First-principles data

* GeSi9C2 (Pm), Ga substituting for Si (site 3 of 9), 1 in 18: DFT-PBEsol substitution energy E_sub -0.2 eV
* AuTl2 (I4/mcm): RPBE density of states N(E) averaged over approximately E_F ± 0.4 eV 0.431 states/eV per atom
* SnSe2 (I41/amd), Bi substituting for Sn, 1 in 8: DFT-PBE theoretical electronic gap between occupied and empty levels 0.000 eV
* Ti (#191), (0001) face, 13.2 Å slab: DFT-PBE work function Φ 3.6 eV [experiment: Ti (P63/mmc): work function 4.45 eV ((0001) face)]
* CdZrSb2 (#156): DFT-PBE theoretical electronic gap between occupied and empty levels 0.000 eV
* MnP-type PdGe (#62), (010) face, 7.0 Å slab: PET-MAD-S 1.6 (machine-learned potential) surface energy per unit area 1.2 J/m2
* ZrTa2C3 (#12): WC density of states N(E) averaged over approximately E_F ± 0.4 eV 0.288 states/eV per atom
* MoWS4, 2D sheet: GFN1-xTB (tight binding) (remark: doubtful: the cell and its end members may not have kept one structure) mixing energy relative to isostructural MoS2 and WS2 sheets -4.236 meV atom⁻¹
* GeSb2Se2Te2 (R3m), sheet, 1 layer: LDA+SOC (remark: doubtful) electron affinity (EA) 4.6 eV
* LiZnSb (#36), neutral V_Sb, 24-atom supercell, referenced to the pure elements: DFT-PBE (remark: doubtful: it includes the strain energy of another functional's geometry) defect formation enthalpy ΔH_f 2.2 eV
* CsFe2SiAs (#107): MACE-MPA-0 (machine-learned potential) single-crystal elastic constant C44 28.27 GPa
* AlB2N3 (Cm): PET-MAD-S 1.6 (machine-learned potential) average volume per atom 9 Å^3/atom
* Lu2VAsO8 (#119): DFT-PBE average volume per atom 13 Å^3/atom
* LaLuO3, (11-20)-oriented film, ~8 Å thick, indexed on the ordered crystal's axes, outermost La replaced by Al: DFT-PBE valence band maximum below the vacuum level 6.7 eV
* CdHgZnS3 (P3m1), (11-20) surface, 4.0 Å film: HSE06@PBE electron affinity (EA) 3.7 eV
* W2MoSi6 (#12), (100) face, 5.9 Å slab: DFT-PBEsol work function Φ 5.0 eV
* CoNiAl2 (#4), neutral Ni_Co, supercell of 32 atoms: DFT (r2SCAN) mean radial displacement of the defect's first coordination shell (positive outward) 0.006 Å, maximum displacement of a host atom from its unrelaxed position 0.022 Å
* W4SSe7 (#6), I_Se (site 2 of 7), 1 of 14 replaced: r²SCAN+rVV10 theoretical largest E_g near the Fermi energy 0.809 eV, theoretical electronic gap between occupied and empty levels 0.000 eV
* Co7Al9 (Pm-3m), neutral Al-on-Co antisite (site 2 of 3), 32-atom cell: DFT (LDA) density of states N(E) averaged over approximately E_F ± 0.4 eV 0.514 states/eV per atom, spin polarization ratio near the Fermi energy 5.32 %, net spin magnetic moment per cell 3.355 μ_B, maximum spin magnetic moment on a single atom 0.405 μ_B
* Ag7In3 (#156), Sn_In (site 3 of 3), with 16.7% tin: PBE+D3 density of states N(E) averaged over approximately E_F ± 0.4 eV 0.321 states/eV per atom
* δ-Al3Ni2 (#164), (0001) face, 14.7 Å slab: DFT (r2SCAN) work function Φ 4.4 eV
* SnPbSi4C5Ge (#8): RPBE density of states N(E) averaged over approximately E_F ± 0.4 eV 0.131 states/eV per atom
* OsSbS (P21/c), (001) surface, 11.6 Å film: DFT-PBEsol ⟨d_NN⟩ 2.378 Å, extent of the slab's atomic coordinates along the surface normal 9.838 Å, minimum atomic pair distance r_min 2.241 Å
* Ge3Si3N8 (#6), neutral V_Ge (site 1 of 3), supercell of 28 atoms: DFT-PBEsol mean radial displacement of the defect's first coordination shell (positive outward) -0.050 Å, maximum displacement of a host atom from its unrelaxed position 0.168 Å
* CoAuIn4 (R-3m), (11-20) surface, 6.8 Å film: DFT (r2SCAN) theoretical bandgap energy 0.0 eV
* InBi (#216), (110) face, 14.5 Å slab: DFT-PBEsol work function Φ 4.2 eV
* behierite (BTaO4), (110) face, 13.2 Å slab: DFT-PBE theoretical bandgap energy 3.4 eV
* ScLiSn (#216), neutral V_Sn, supercell of 24 atoms: TPSS density of states N(E) averaged over approximately E_F ± 0.4 eV 0.398 states/eV per atom
* LaCu2InO4 (#2), Hg_In, 1 of 4 replaced: MACE-MPA-0 (machine-learned potential) substitution energy E_sub 2.6 eV
* CdI2-type FeBr2: DFT (LDA) density of states N(E) averaged over approximately E_F ± 0.2 eV 1.004 states/eV per atom, mean carrier speed at the Fermi energy 1.109 10⁵ m/s, spin polarization ratio near the Fermi energy -100 %, maximum spin magnetic moment on a single atom 3.439 μ_B [experiment: ordered moment 4.4 μB (CdI2-type, for Fe)]
* PdNiSi2 (#26), (010) face, 11.7 Å slab: PET-OMat-S (machine-learned potential) surface energy per unit area 1.5 J/m2
* CsTeSeO6 (#74), neutral V_Te, 36-atom supercell, referenced to the pure elements: PET-OMat-S (machine-learned potential) defect formation enthalpy ΔH_f 7.7 eV